Ge3SrY (Cmcm, orthorhombic) by DFT (r2SCAN) -> absorptive part of the interband relative permittivity at 3 eV 16, absorptive part of the interband relative permittivity at 5 eV 7.8
Br4Na2Ni (Cmmm, orthorhombic) by r2SCAN+U+rVV10 -> m*_DOS (electrons) 7.9 m_0, effective conduction band density of states (300 K) 5.6e+20 cm⁻³, energy separation to the next conduction band of the same spin 0.04 eV, hole effective mass 1.5 m_0, hole density-of-states effective mass 4.4 m_0, VB effective density of states at 300 K 2.3e+20 cm⁻³
AmCs2I6Na (Fm-3m, cubic) by hybrid DFT (HSE06) -> computed direct band gap 1.81 eV
Cu5Sb (Cmmm), 121Sb Mössbauer spectrum by DFT (r2SCAN) -> antimony isomer shift referenced to InSb 1.10 mm/s, nuclear quadrupole coupling constant of antimony -2.07 mm/s, antimony electric field gradient (Vzz) 4.73 ×10²¹ V/m², electric field gradient asymmetry η at the antimony nucleus 0.22
Ba3Ga2SiSn (Imm2, orthorhombic) by DFT (r2SCAN) -> Ga–Ga nearest-neighbor distance 2.46 Å, closest Ga–Si contact distance 2.59 Å, closest Ga–Sn contact distance 2.71 Å, closest Ba–Ga contact distance 3.44 Å, closest Ba–Sn contact distance 3.55 Å
iron (P6_3/mmc, hexagonal) by DFT (r2SCAN) -> bare Drude plasma energy 6.66 eV, lowest principal unscreened plasma frequency 6.33 eV, lowest plasmon energy 12.18 eV, plasmonic FOM (−Re ε/Im ε) at 633 nm 0.20, solar absorptance at zero transmittance 35 %, T_vis of a 10 nm film 25 %; vs observed: Fe (Im-3m): plasma energy 4.09 eV (by Drude fit to optical constants)
MgPd2Si (Pnma, orthorhombic) by DFT (r2SCAN) -> absorptive part of the interband relative permittivity at 3 eV 9.3, absorptive part of the interband relative permittivity at 5 eV 6.5
Bi2CuS5Sc (Cmc2_1, orthorhombic) by DFT (r2SCAN) -> dE_g/dP -36.4 meV/GPa, computed slope of Eg versus the natural logarithm of volume 0.77 eV, computed direct-gap volume deformation potential aV 0.77 eV, bulk modulus B 21.2 GPa
CaF8Na2Pa (I-4m2, tetragonal) by DFT (r2SCAN) -> ⟨q_Bader⟩(Na) 0.91 e, ⟨q_Bader⟩(Ca) 1.70 e, ⟨q_Bader⟩(Pa) 2.93 e, ⟨q_Bader⟩(F) -0.81 e
Na6OPo2 (P-3m1, trigonal) by DFT (r2SCAN) -> computed direct band gap with SOC 0.90 eV
GaIn7Sn4 (C2/m, monoclinic) by DFT (r2SCAN) -> width of the hyperbolic region 0.00 eV, average interband dielectric loss factor ε″ over the 800–2500 nm band 81
As3P2Sc6Sn (C2/m, monoclinic) by DFT (r2SCAN) -> number of 3d electrons per scandium atom in filled states 1.8, centroid of the occupied Sc 3d PDOS (EF = 0) -2.26 eV, number of 5s electrons per tin atom in filled states 1.5, centroid of the occupied Sn 5s PDOS (EF = 0) -7.24 eV, number of 5p electrons per tin atom in filled states 3.1, centroid of the occupied Sn 5p PDOS (EF = 0) -1.63 eV
MnAu8Ga2 (P-1) by DFT (r2SCAN) -> absolute local spin moment on Mn including SOC 4.35 μB, net spin moment μS from a spin-orbit calculation 4.65 μB per formula unit
La2Ir4SnSi3 (P-4m2) by DFT (r2SCAN) -> ΔHf -0.97 eV/atom
HfTiAs2 (R3m) by DFT (r2SCAN) -> mean Hf Bader volume 13.8 Å3, mean Ti Bader volume 11.3 Å3, mean As Bader volume 24.7 Å3
Ga3Pd2RuSc3 (P-62m, hexagonal) by DFT (r2SCAN) -> real dielectric function ε1(633 nm) 6.3, imaginary permittivity ε″ at 633 nm 16
CoIrNbZn (F-43m, cubic) by DFT (r2SCAN) -> mean Nb Bader volume 12.5 Å3, mean Co Bader volume 12.5 Å3, mean Ir Bader volume 20.5 Å3, mean Zn Bader volume 11.2 Å3
Be3F9KZn (P-6c2, hexagonal) by DFT (r2SCAN) -> energy offset between the first and second valence bands 0.00 eV
K2NiTe2 (Immm, orthorhombic) by r2SCAN+rVV10 -> a-axis electron effective mass 0.34 m_0, effective mass of electrons along the crystallographic b axis 0.45 m_0, c-axis electron effective mass 22 m_0
Co2O7Y2 (R-3, rhombohedral) by r2SCAN+U -> ⟨q_Bader⟩(Y) 2.24 e, ⟨q_Bader⟩(Co) 1.71 e, ⟨q_Bader⟩(O) -1.13 e
Ba8Pd2Pt3 (C2/m, monoclinic) by DFT (r2SCAN) -> mean Ba Bader volume 37.8 Å3, mean Pd Bader volume 46.6 Å3, mean Pt Bader volume 44.2 Å3
Er2O4SeSi (Pbcm, orthorhombic) by DFT (r2SCAN) -> a-axis electron effective mass 1.4 m_0, c-axis electron effective mass 1.4 m_0, effective mass of electrons along the crystallographic b axis 1.9 m_0
Al3MgNi4 (R-3m, rhombohedral) by DFT (r2SCAN) -> bulk modulus B 153 GPa
CrCs2H6Na (P-3m1, trigonal) by DFT (r2SCAN) -> magnetization M 0.00 μ_B/atom